Relaxed structures from a DFT study of Ta on Si's site in Si (Fd-3m)

They can include metastable forms and reference structures, such as a clean host or a free molecule. Learned potentials proposed many of the starting structures, and made any amorphous part.

A periodic cell (Si53Ta, charge -1, atomic moments summing to 0.9 μB), relaxed in r2SCAN with forces of up to 0.29 eV/Å left:
54
Lattice="8.1665 -8.1665 0 8.1665 0 8.1665 0 -8.1665 8.1665" pbc="T T T"
Ta 7.627 -8.713 1.875
Si 7.538 -6.134 1.982
Si 4.82 -3.349 2.035
Si 2.029 -0.62 1.974
Si 8.914 -10.268 3.447
Si 6.064 -7.409 3.435
Si 3.439 -4.731 3.354
Si 10.232 -6.101 4.748
Si 7.519 -8.813 4.764
Si 4.734 -6.071 4.79
Si 2.107 -3.43 4.789
Si 7.526 -3.31 4.825
Si 4.861 -0.639 4.825
Si 8.856 -12.951 6.086
Si 6.133 -10.198 6.074
Si 11.615 -10.19 6.129
Si 3.376 -7.478 6.087
Si 8.875 -7.455 6.116
Si 6.14 -4.724 6.127
Si 7.508 -11.556 7.425
Si 4.772 -8.826 7.427
Si 1.773 -6.39 7.442
Si 12.987 -6.077 7.446
Si 10.254 -3.349 7.447
Si 10.233 -8.83 7.469
Si 7.501 -6.1 7.47
Si 4.683 -3.485 7.511
Si 14.312 -10.185 8.661
Si 11.389 -13.108 8.766
Si 6.165 -12.898 8.841
Si 3.433 -10.172 8.843
Si 8.859 -10.204 8.816
Si 6.126 -7.475 8.816
Si 11.614 -7.444 8.8
Si 8.886 -4.719 8.8
Si 12.933 -8.838 10.138
Si 7.499 -3.394 10.138
Si 10.184 -11.622 10.158
Si 7.51 -8.823 10.17
Si 4.711 -6.147 10.158
Si 10.245 -6.088 10.153
Si 14.271 -12.909 11.475
Si 11.587 -10.23 11.478
Si 8.881 -7.452 11.517
Si 11.587 -15.683 11.602
Si 8.816 -12.913 11.601
Si 6.172 -10.162 11.588
Si 10.261 -8.844 12.829
Si 7.491 -6.069 12.828
Si 12.944 -11.555 12.864
Si 14.453 -15.578 14.336
Si 11.598 -12.902 14.264
Si 8.918 -10.052 14.337
Si 8.073 -8.266 15.734
